{"compound": "Ba2IrPtSe6", "space_group": "Fm-3m, no. 225", "method": "DFT (LDA)", "remark": "doubtful", "density of states within about 0.2 eV of the Fermi energy [states/eV per atom]": 1.128}
{"compound": "FePt2Ni", "space_group": "P4/mmm, no. 123", "system": "+1.5% biaxial strain in the (001) plane", "method": "WC", "density of states within about 0.2 eV of the Fermi energy [states/eV per atom]": 0.840, "average electron speed at the Fermi level [10⁵ m/s]": 3.293, "DOS spin polarization near E_F [%]": -58.29, "maximum local spin moment [μB]": 3.234}
{"compound": "ZrAu3", "space_group": "Pmmn, no. 59", "system": "-3% biaxial strain in the (010) plane", "method": "DFT-PBEsol", "density of states within about 0.2 eV of the Fermi energy [states/eV per atom]": 0.470, "strain energy E_s [meV per atom]": 19.22, "average in-plane normal stress (+ tensile, − compressive) [GPa]": -5.238}
{"compound": "ZrCoNiZn", "space_group": "F222, no. 22", "system": "-3% biaxial strain in the (110) plane", "method": "DFT (LDA)", "density of states within about 0.2 eV of the Fermi energy [states/eV per atom]": 0.643, "average electron speed at the Fermi level [10⁵ m/s]": 3.679}
{"compound": "Y3Ni2MnAl3", "space_group": "P-62m, no. 189", "system": "-2.25% biaxial strain in the (0001) plane, other dimensions held", "method": "DFT-PBEsol", "density of states within about 0.2 eV of the Fermi energy [states/eV per atom]": 0.746, "DOS spin polarization near E_F [%]": 8.96, "maximum local spin moment [μB]": 2.442, "strain energy E_s [meV per atom]": 12.15, "average in-plane normal stress (+ tensile, − compressive) [GPa]": -4.925}
{"compound": "IrAl2", "space_group": "Fm-3m, no. 225", "system": "+2% uniaxial strain along [111]", "method": "DFT (LDA)", "density of states within about 0.2 eV of the Fermi energy [states/eV per atom]": 0.408, "average electron speed at the Fermi level [10⁵ m/s]": 8.573, "strain energy E_s [meV per atom]": 2.732, "uniaxial stress (tension positive) [GPa]": 2.723}
{"compound": "Zn2InSb2", "space_group": "I4/mmm", "system": "+2.4% biaxial strain in the (110) plane", "method": "r²SCAN+SOC", "density of states within about 0.2 eV of the Fermi energy [states/eV per atom]": 0.307, "strain energy E_s [meV per atom]": 2.133, "average in-plane normal stress (+ tensile, − compressive) [GPa]": 0.664}
{"compound": "HfTiNbGe", "space_group": "P4mm, no. 99", "method": "DFT-PBEsol", "density of states within about 0.2 eV of the Fermi energy [states/eV per atom]": 0.733, "average electron speed at the Fermi level [10⁵ m/s]": 3.454, "G_VRH [GPa]": 52.96, "VRH-averaged elastic modulus E [GPa]": 141.3, "elastic stiffness constant C11 [GPa]": 186.7, "elastic stiffness constant C12 [GPa]": 133.3}
{"compound": "Ta2VFe3", "space_group": "R-3m, no. 166", "system": "+1.5% biaxial strain in the (0001) plane", "method": "DFT-PBEsol", "density of states within about 0.2 eV of the Fermi energy [states/eV per atom]": 1.284, "DOS spin polarization near E_F [%]": -5.55, "maximum local spin moment [μB]": 0.699, "element-resolved orbital moment for the most magnetic element [μB]": 0.065, "strain energy E_s [meV per atom]": 7.291, "average in-plane normal stress (+ tensile, − compressive) [GPa]": 6.006}
{"compound": "SnGe5Pb2", "space_group": "Pmm2, no. 25", "method": "vdW-DF3-opt2", "density of states within about 0.2 eV of the Fermi energy [states/eV per atom]": 0.144}
{"compound": "manganese metal", "space_group": "Im-3m, no. 229", "system": "at 10 GPa", "method": "DFT (r2SCAN)", "density of states within about 0.2 eV of the Fermi energy [states/eV per atom]": 1.734, "average electron speed at the Fermi level [10⁵ m/s]": 2.602, "DOS spin polarization near E_F [%]": 78.09, "maximum local spin moment [μB]": 1.260, "measured": "Mn (I-43m) at ambient pressure: ordered moment = 0.2 μB (for Mn)"}
{"compound": "Mo2TiZr2N5", "space_group": "R3m", "method": "DFT (r2SCAN)", "density of states within about 0.2 eV of the Fermi energy [states/eV per atom]": 0.498}
{"compound": "cubic Laves phase ZrCo2", "system": "+1% biaxial strain in the (001) plane", "method": "DFT (r2SCAN)", "density of states within about 0.2 eV of the Fermi energy [states/eV per atom]": 1.232, "strain energy E_s [meV per atom]": 2.619, "average in-plane normal stress (+ tensile, − compressive) [GPa]": 3.005}
{"compound": "Nb4Ag3", "space_group": "P6/mmm, no. 191", "method": "DFT-PBEsol", "density of states within about 0.2 eV of the Fermi energy [states/eV per atom]": 0.991, "G_VRH [GPa]": 64.71, "VRH-averaged elastic modulus E [GPa]": 172.6, "elastic stiffness constant C11 [GPa]": 273.4, "elastic stiffness constant C12 [GPa]": 153.5, "elastic stiffness constant C13 [GPa]": 99.93}
{"compound": "BaVCoP2", "space_group": "I-4m2", "system": "at 6 GPa", "method": "LAK", "density of states within about 0.2 eV of the Fermi energy [states/eV per atom]": 0.466, "DOS spin polarization near E_F [%]": -34.81, "maximum local spin moment [μB]": 1.379}
{"compound": "NbPt2S4Se2", "space_group": "C2/m", "system": "at 1.5 GPa", "method": "GFN1-xTB (tight binding)", "density of states within about 0.2 eV of the Fermi energy [states/eV per atom]": 0.740}
{"compound": "CoNiO3", "space_group": "R-3, no. 148", "method": "optB88-vdW", "density of states within about 0.2 eV of the Fermi energy [states/eV per atom]": 0.424, "DOS spin polarization near E_F [%]": 90.48, "maximum local spin moment [μB]": 0.799}
{"compound": "Sc4AgNi2Mg", "space_group": "R-3m", "method": "BEEF-vdW", "density of states within about 0.2 eV of the Fermi energy [states/eV per atom]": 0.853}
{"compound": "La2Pt2SiGe3", "space_group": "Amm2, no. 38", "system": "-1.5% uniaxial strain along [001]", "method": "DFT (r2SCAN)", "density of states within about 0.2 eV of the Fermi energy [states/eV per atom]": 0.334, "uniaxial stress (tension positive) [GPa]": -1.941}
{"compound": "W2GeSn3", "space_group": "Cm", "system": "+4.5% shear strain between [010] and [001]", "method": "rev-vdW-DF2", "density of states within about 0.2 eV of the Fermi energy [states/eV per atom]": 0.299}
{"compound": "Y3Ru2In", "space_group": "P4/mmm, no. 123", "system": "-1% uniaxial strain along [100]", "method": "DFT (r2SCAN)", "density of states within about 0.2 eV of the Fermi energy [states/eV per atom]": 0.502, "strain energy E_s [meV per atom]": 0.808, "uniaxial stress (tension positive) [GPa]": -1.199}
{"compound": "Co2FeAl4", "space_group": "I4mm", "method": "vdW-DF-cx", "density of states within about 0.2 eV of the Fermi energy [states/eV per atom]": 0.511, "DOS spin polarization near E_F [%]": -11.08, "maximum local spin moment [μB]": 2.069}
{"compound": "CaLaIr4As4", "space_group": "P4/mmm", "system": "+4.5% biaxial strain in the (001) plane", "method": "DFT-PBEsol", "remark": "doubtful", "density of states within about 0.2 eV of the Fermi energy [states/eV per atom]": 0.761}
{"compound": "Ni8Ge", "space_group": "I4/mmm", "method": "DFT-PBEsol", "density of states within about 0.2 eV of the Fermi energy [states/eV per atom]": 1.331, "DOS spin polarization near E_F [%]": -49.23, "maximum local spin moment [μB]": 0.357}
{"compound": "Zr5TiGa2C2", "space_group": "Amm2", "method": "hybrid DFT (HSE06)", "density of states within about 0.2 eV of the Fermi energy [states/eV per atom]": 0.497}
{"compound": "RhPt7", "space_group": "Fm-3m, no. 225", "method": "GAM", "density of states within about 0.2 eV of the Fermi energy [states/eV per atom]": 2.169}
{"compound": "rutile TaO2", "space_group": "P42/mnm", "system": "-3.6% biaxial strain in the (110) plane, other dimensions held", "method": "r²SCAN-L", "density of states within about 0.2 eV of the Fermi energy [states/eV per atom]": 0.327, "strain energy E_s [meV per atom]": 76.67, "average in-plane normal stress (+ tensile, − compressive) [GPa]": -30.90}
{"compound": "LaZnGa2", "space_group": "Cmcm, no. 63", "method": "vdW-DF-C09", "density of states within about 0.2 eV of the Fermi energy [states/eV per atom]": 0.390}
{"compound": "V2CrSi6", "space_group": "C222, no. 21", "method": "OFR2", "density of states within about 0.2 eV of the Fermi energy [states/eV per atom]": 0.567}
{"compound": "RhCo7", "space_group": "P-6m2, no. 187", "method": "DFT-PBEsol", "density of states within about 0.2 eV of the Fermi energy [states/eV per atom]": 0.947, "DOS spin polarization near E_F [%]": -41.61, "maximum local spin moment [μB]": 1.751}
{"compound": "aluminum diboride", "space_group": "P6/mmm, no. 191", "system": "+2% uniaxial strain along [11-20]", "method": "optB86b-vdW", "density of states within about 0.2 eV of the Fermi energy [states/eV per atom]": 0.125, "strain energy E_s [meV per atom]": 5.514, "uniaxial stress (tension positive) [GPa]": 10.35}
{"compound": "ZrTiV3Ni", "space_group": "R3m", "method": "DFT-PBEsol", "density of states within about 0.2 eV of the Fermi energy [states/eV per atom]": 1.007}